Computed values

AcCuOTe (P4/nmm) by TM -> calculated lowest direct band-gap energy E$_{dir}$ 1.082 eV
Cs$_{2}$LiRhCl$_{6}$ (P$\bar{3}$m1) by r2SCAN+D3(BJ)+SOC -> calculated lowest direct band-gap energy E$_{dir}$ 2.086 eV
MgLa$_{2}$SiO$_{6}$ (I4/m), ε$_{biax}$ = +1.2% in the (001) plane by mBEEF -> calculated lowest direct band-gap energy E$_{dir}$ 4.532 eV
chalcopyrite MgSiAs$_{2}$, ε$_{biax}$ = +1.5% in the (001) plane by DFT (PBEsol) -> calculated lowest direct band-gap energy E$_{dir}$ 0.937 eV [measured: unstrained MgSiAs2 (I-42d): band gap = 1.83 eV]
K$_{3}$InI$_{4}$ (I4/mmm), +3% axial strain along [100] at fixed cross-section by DFT (LDA) -> calculated lowest direct band-gap energy E$_{dir}$ 2.254 eV
CsBaF$_{3}$ (R3c) by hybrid DFT (HSE06) -> calculated lowest direct band-gap energy E$_{dir}$ 7.604 eV
GaAl$_{2}$N$_{2}$Sb (P2$_{1}$) by DFT (PBEsol) -> calculated lowest direct band-gap energy E$_{dir}$ 1.019 eV
AlAs (P4$_{2}$/mnm) by HSE03 -> calculated lowest direct band-gap energy E$_{dir}$ 2.121 eV [measured: AlAs (zincblende, F-43m): smallest direct gap = 3.14 eV (300 K, transmission)]